LDA gives SnSi3 (R3, no. 146) a theoretical widest band gap in the vicinity of the Fermi level of 0.263 eV and a theoretical occupied-unoccupied gap of 0.263 eV. MACE-MPA-0 (machine-learned potential) gives O on the N site (site 4 of 4) in HfZr5N6 (Pmmm, no. 47) (1 of 12 replaced) a substitution energy E_sub of -1.55 eV. rev-vdW-DF2 gives a sheet of vanadium diselenide (VSe2) (P-3m1, no. 164) (layer count 2) a cleavage energy of 0.39 J/m2. WC predicts that a (001) film of magnesium metasilicate (MgSiO3) (~7 Å thick, outermost O replaced by Se) has a valence band maximum below the vacuum level of 4.93 eV. PBE+D3(BJ) gives Cd3TeSSe (Cm, no. 8) a directionally averaged hole effective mass (harmonic mean) of 0.184 m_e and an E_mix (ref. Cd3S2Se and Cd3Te2Se, both Cm) of 9.621 meV/atom. PET-OMat-S (machine-learned potential) predicts that a neutral Si-site vacancy (site 6 of 7) in Ge5Si7 (P3m1, no. 156) (supercell size: 36 atoms, chemical potential limit: Si-rich) has a formation enthalpy of 2.21 eV. PBEsol predicts that a (100) slab of FeAlF5 (Immm, no. 71) (film 9.0 angstroms in thickness) has a valence band maximum below the vacuum level of 4.35 eV. PBEsol predicts that a (001) slab of gamma-TiCu (film 5.8 angstroms in thickness) has a work function of 4.24 eV. PBE gives the (100) surface of Y3Ag2 (P4/mbm) (4.2 Å film) an E_surf of 1.05 J/m2. HSE06 predicts that a (110) slab of zinc-blende mercury selenide (F-43m, no. 216) (film 4.3 angstroms in thickness) has a theoretical minimum vertical band gap of 1.912 eV. In the lab, bulk HgSe (F-43m) shows a band gap of 0.0 eV (zero-gap material). optB88-vdW predicts that AuCuSn2 (P-3m1, no. 164) has an electronic density of states near the Fermi level (within about 0.2 eV) of 0.318 states/eV per atom and an average Fermi velocity of 11.62 10⁵ m/s. PBE gives a neutral Mg-site vacancy (site 1 of 2) in Mg2SnSiN4 (I-4, no. 82) (32-atom cell, μi = μi(pure element)) (remark: doubtful: it includes the strain energy of another functional's geometry) a formation enthalpy of 6.38 eV. PBEsol predicts that Hf on the Ti site (site 2 of 3) in TaTi3Si4 (Pmmm, no. 47) (doped with 8.33% hafnium) has an a-axis lattice constant of 3.586 Å, a lattice parameter b of 4.330 Å, a cell length c of 7.551 Å, an average distance from the dopant site to its 12 nearest neighbors of 2.811 Å and an atomic volume change ΔΩ/Ω0 of 1.176 %. PBE gives Ga3PN2 (Cmc2_1, no. 36) a ⟨ε∞⟩ of 8.156 and an orientationally averaged refractive index in the long-wavelength limit of 2.856. r²SCAN+rVV10 predicts that a sheet of AgBP2S6 (C2) (2 layers) has a valence band maximum below the vacuum level of 5.90 eV. PBEsol gives Mg2Cd2SeS3 (Cm, no. 8) an average electron effective mass of 0.17 m_e. PBE gives a neutral Zn vacancy (site 2 of 2) in MgZn3O4 (Pmm2) (32-atom cell) a cell spin magnetic moment of 2 Bohr magnetons and a maximum atom-resolved spin moment of 0.252 Bohr magnetons. vdW-DF-cx gives a sheet of CdI2-type platinum diselenide (layer count 2) a CBM depth below vacuum of 4.73 eV. PET-MAD-S 1.6+D3(BJ) (machine-learned potential) gives Al5PAs3Sb (Imm2, no. 44) a formation enthalpy of -0.52 eV/atom. PBE+D3(BJ) gives a sheet of MoSeTe (P6_3mc, no. 186) (layer count 2) (remark: doubtful) a CBM depth below vacuum of 3.42 eV. PBE+D3(BJ) predicts that a sheet of Hf2ZrTi2S10 (C2) (1 layer) has a cleavage energy of 0.44 J/m2. PBEsol gives a (110) slab of zinc-blende aluminum arsenide (film 6.0 angstroms in thickness) an average nearest-neighbor distance ⟨dNN⟩ of 2.447 Å, a slab thickness between the outermost nuclei of 4.472 Å and a minimum nearest-neighbour distance of 2.433 Å. HSE06@PBE predicts that a (001) slab of strontium zinc oxide (SrZnO2) (Pnma, no. 62) (film 16.9 angstroms in thickness) has a theoretical VBM–CBM gap of 3.69 eV. Measurements on SrZnO2 (Pnma) find a band gap of 3.95 eV (nanostructure, optical absorption edge). SevenNet-l3i5 (machine-learned potential) gives the (001) surface of TiSiGe (P2/c) (6.3 Å film) an E_surf of 1.55 J/m2.